Simulation summary

Mg2Pb [Fm-3m] was studied in r2SCAN+D3(BJ), where its atomic volume equals 26 Å3/atom. Measurements on Mg2Pb (Fm-3m) find a volume of 26.62 Å³/atom (diffraction).
Within r2SCAN meta-GGA, indium monosulfide [Fm-3m, cubic] is found to have an atomic volume of 22 Å3/atom. As measured, InS (Pnnm) has a volume of 23.29 Å³/atom (diffraction).
ordered InP0.25As0.75 [Cmm2, orthorhombic] ((100)-plane biaxial strain: +3.6%) was studied in GFN1-xTB (tight binding), where its atomic volume equals 29 Å3/atom.
Within PET-OMat-S (machine-learned potential), NaBaZrBiO6 [F-43m, cubic] ((001)-plane biaxial strain: -0.5%) is found to have an atomic volume of 15 Å3/atom.
Within DFT-LDA, MgSnO2 [Imma, orthorhombic] (uniaxial strain ∥ [010]: +1%) is found to have an atomic volume of 16 Å3/atom.
Within DFT-LDA, HfNb5N6 [C2/m, monoclinic] (uniaxial strain ∥ [100]: -2.4%) is found to have an atomic volume of 10 Å3/atom.
Within PBE+U, NbV3O8 [Cm, monoclinic] is found to have an atomic volume of 13 Å3/atom.
α-PbO2-type germanium dioxide [Pbcn, orthorhombic] was studied in PET-MAD-S 1.6 (machine-learned potential), where its atomic volume equals 9 Å3/atom. Experiment gives GeO2 (P42/mnm) a volume of 9.23 Å³/atom (diffraction).
Within DFT (PBEsol), β-MgPd3 is found to have an atomic volume of 15 Å3/atom.
In2ClI [Amm2] was studied in rev-vdW-DF2, where its atomic volume equals 34 Å3/atom.
HfZr2CN2 [C2/m] was studied in PET-OMat-S (machine-learned potential), where its atomic volume equals 12 Å3/atom.
Within PET-OMat-S (machine-learned potential), Li2GaAlGe2 [F-43m] is found to have an atomic volume of 18 Å3/atom.
Cd3SeTe2 [I-4m2, tetragonal] (P = 1.5 GPa) was studied in MACE-MPA-0+D3(BJ) (machine-learned potential), where its atomic volume equals 32 Å3/atom.
Within PET-OMat-S (machine-learned potential), SiGe [P-3m1] (-1.5% uniaxial strain along [0001]) is found to have an atomic volume of 22 Å3/atom.
Bi2FeAlO6 [R3, rhombohedral] ((0001)-plane biaxial strain: +3%) was studied in DFT (PBEsol) (remark: not the ground state), where its atomic volume equals 12 Å3/atom.
Fe2Si3 [P-4c2, tetragonal] was studied in PET-OMAD-S (machine-learned potential), where its atomic volume equals 12 Å3/atom.